Within evGW@r2SCAN, ClMgSbTe2 in C2/m, No. 12 is found to have a theoretical lowest direct band-gap energy E_dir of 2.316 eV.
Within HSE06@PBE, HfSe10Sn4 in P-3m1, No. 164 (+1% biaxial strain in the (0001) plane) is found to have a theoretical lowest direct band-gap energy E_dir of 1.613 eV.
Within DSH, C7H8N4O in P21 is found to have a theoretical lowest direct band-gap energy E_dir of 6.580 eV.
Br6CsI in C2/m, No. 12 was studied in AM05, where its theoretical lowest direct band-gap energy E_dir equals 1.113 eV.
Within DD-RSH-CAM, Ag6NbS8Sb in P-4m2, No. 115 is found to have a theoretical lowest direct band-gap energy E_dir of 3.683 eV.
Measurements on unstrained NaCl (rock-salt, Fm-3m) find a band gap of 8.5 eV (approximate). Within DFT-r2SCAN, rock-salt NaCl (+2.25% biaxial strain in the (110) plane, other dimensions held) is found to have a theoretical lowest direct band-gap energy E_dir of 5.844 eV.
In experiments on GaP0.5As0.5 (alloy, F-43m), the smallest direct gap is 2.04 eV (polycrystal, 1e+17 carriers per cm³, 300 K, electroreflectance). Within r2SCAN+D3(BJ), AsGa2P in R-3m, No. 166 is found to have a theoretical lowest direct band-gap energy E_dir of 1.265 eV.
Ge2Sb2Se5 in Cm, No. 8 (+1.5% uniaxial strain along [100]) was studied in evGW0@r2SCAN, where its theoretical lowest direct band-gap energy E_dir equals 0.224 eV.
Within MGGAC, KNaThCl6 in Cm is found to have a theoretical lowest direct band-gap energy E_dir of 5.473 eV.
In experiments on SiO2 (P42/mnm), the optical gap is 8.75 eV (single crystal, 290 K, optical absorption threshold). β-quartz silicon(IV) oxide was studied in DFT (LDA), where its theoretical lowest direct band-gap energy E_dir equals 5.688 eV.
PNO2F6 in C2/m (at 1 GPa) was studied in DFT (LDA), where its theoretical lowest direct band-gap energy E_dir equals 3.455 eV.
Within DFT-PBEsol, GeN4SiZr in Imma, No. 74 (+0.5% biaxial strain in the (001) plane) is found to have a theoretical lowest direct band-gap energy E_dir of 0.422 eV.